First-principles data

1. Hg3BeS4 (I-42m): r²SCAN shear modulus G 22 GPa, Young's modulus 60 GPa
2. rhombohedral BiYO3 (R3c): r²SCAN shear modulus G 27 GPa, Young's modulus 68 GPa
3. orthorhombic In2PdSr (Cmcm): r²SCAN+rVV10 shear modulus G 27 GPa, Young's modulus 71 GPa
4. cubic ZrSiO4 (F-43m): r²SCAN shear modulus G 21 GPa, Young's modulus 59 GPa; vs observed: ZrSiO4 (I41/amd): shear modulus = 109.3 GPa (single crystal, 295 K, Voigt-Reuss-Hill average of measured adiabatic elastic constants); ZrSiO4 (zircon, I41/amd): Young's modulus = 165 GPa (ceramic, 298 K)
5. I-Cu2WS4 (I-42m): r²SCAN+rVV10 shear modulus G 22 GPa, Young's modulus 53 GPa
6. tetragonal CuTh2 (I4/mcm): PBEsol shear modulus G 34 GPa, Young's modulus 90 GPa
7. orthorhombic GaNb3Si (Pmc21): r²SCAN shear modulus G 118 GPa, Young's modulus 293 GPa
8. ZrTaC2 (R-3m): r²SCAN shear modulus G 209 GPa, Young's modulus 503 GPa
9. orthorhombic AlSc3Si2 (Immm): r²SCAN shear modulus G 68 GPa, Young's modulus 166 GPa
10. Ag3TeS (P-1): r²SCAN shear modulus G 9 GPa, Young's modulus 25 GPa
11. tetragonal ScLaSi (I4/mmm): r²SCAN shear modulus G 43 GPa, Young's modulus 106 GPa
12. triclinic Li12ZnFe3H4P8O32 (P-1): r²SCAN+U shear modulus G 45 GPa, Young's modulus 113 GPa
13. Re2Rh (Cmcm): r²SCAN+rVV10 shear modulus G 197 GPa, Young's modulus 503 GPa
14. cubic Pd3YS4 (Pm-3n): r²SCAN shear modulus G 29 GPa, Young's modulus 80 GPa
15. InHf2C MAX phase (P63/mmc): r²SCAN shear modulus G 102 GPa, Young's modulus 245 GPa
16. Ga3O3N (R-3m): r²SCAN shear modulus G 110 GPa, Young's modulus 281 GPa